Calculated properties

Within HSE06, rhombohedral CuPt₇N₁₆ [R3̄] is found to have a calculated band gap of 0.0 eV.

In2AlN3 [Cmc21] was studied in r2SCANh, where its calculated band gap equals 2.0 eV.

Within HSE06, orthorhombic copper antimony disulfide (CuSbS₂) [Pnma] is found to have a calculated band gap of 1.6 eV. Measurements on CuSbS2 (Pnma) find an optical gap of 1.4 eV (taken as an indirect edge, at an unstated temperature, by diffuse reflectance, on a powder).

In2V2O7 [C2/m] was studied in r2SCAN, where its calculated band gap equals 0.6 eV.

Within r2SCAN, rhombohedral Hf₂Ta₂C₃Cl [R3m] (nonmagnetic calculation) is found to have a calculated band gap of 0.0 eV.

triclinic magnesium pyroborate (Mg₂B₂O₅) [P1̄] was studied in an optimally tuned hybrid, where its calculated band gap equals 9.3 eV.

Cu16Zn8Sn7NbS32 [Cm] was studied in r2SCANh, where its calculated band gap equals 1.0 eV.

Within HSE06, orthorhombic Ag₂(NO₃)I [P2₁2₁2₁] is found to have a calculated band gap of 2.8 eV.

rhombohedral bismuth scandate (BiScO₃) [R3c] (start: r²SCAN) was studied in GW (G0W0 from r2SCAN), where its calculated band gap equals 4.6 eV.

Within HSE06, tetragonal Mg₂CdZnSe₄ [I4̄2m] is found to have a calculated band gap of 2.7 eV.

Within G0W0 with spin-orbit coupling, wurtzite magnesium selenide [P6₃mc] is found to have a calculated band gap of 4.5 eV. As measured, MgSe (zincblende, F-43m) has a band gap of 4.0 eV.

monoclinic Cu₂ZnSiTe₂Se₂ [C2] was studied in r2SCAN, where its calculated band gap equals 0.9 eV.